Calculated properties

According to DFT-LDA, Pb3Al (P-6m2) has a DOS near EF (about ±0.2 eV) of 0.586 states/eV per atom and a ⟨vF⟩ of 9.312 10⁵ m/s.
According to GGA-PBEsol, Sr2PbZrO6 (Fm-3m) has a ΔEf of -2.53 eV/atom.
At the GGA-PBEsol level, CdZn3SO3 (Pm) (+0.75% biaxial strain in the (001) plane) shows a unit-cell parameter a of 5.514 angstrom, a unit-cell edge length b of 3.490 angstrom, a c-axis lattice parameter of 6.175 angstrom, a D_calc of 5.434 g/cc, a mean nearest-neighbour distance of 2.029 angstrom and a minimum first-shell distance around Cd of 2.173 angstrom.
At the r²SCAN level, W5MoN6 (P-6m2) (+1.5% biaxial strain in the (0001) plane) shows a mean atomic volume of 10.4 A^3/atom.
At the DFT-LDA level, an ultrathin sheet of ordered SnS1.5Se0.5 (uniaxial Δa/a0 = +1.5%, with a the shortest lattice vector) shows a calculated lowest direct bandgap of 0.960 eV.
At the SevenNet-l3i5 (machine-learned potential) level, ordered Ge0.25Si0.75 (R3m) ((0001) plane strained biaxially by +0.75%) shows a mean atomic volume of 21.4 A^3/atom.
According to PET-OMat-S (machine-learned potential), KCuCrN2 (P-4m2) has a second-order elastic constant C11 of 124.6 GPa, a second-order elastic constant C12 of 47.63 GPa, a second-order elastic constant C13 of 24.53 GPa, a second-order elastic constant C33 of 112.7 GPa and a second-order elastic constant C44 of -7.13 GPa.
At the GGA-PBE level, TiGe (Fm-3m) shows a bulk modulus K of 110 GPa.
According to r²SCAN, brannerite-type ThTi2O6 (+3% [001] uniaxial strain) (remark: without LO-TO splitting) has a highest optical phonon frequency at Γ of 735 cm^-1. As measured, unstrained ThTi2O6 (brannerite (monoclinic), C2/m) has a highest zone-centre phonon of 765 cm⁻¹ (ceramic, Raman spectroscopy).
According to GFN1-xTB (tight binding), Si2CGe (P3m1) (under 4 GPa) has a DOS near EF (about ±0.2 eV) of 0.072 states/eV per atom.
According to GGA-PBEsol, Re3Si (Pm-3n) has a DOS near EF (about ±0.2 eV) of 0.869 states/eV per atom.
At the revTPSS level, L10 PtPd (P4/mmm) (remark: without LO-TO splitting) shows a highest optical phonon frequency at Γ of 221 cm^-1.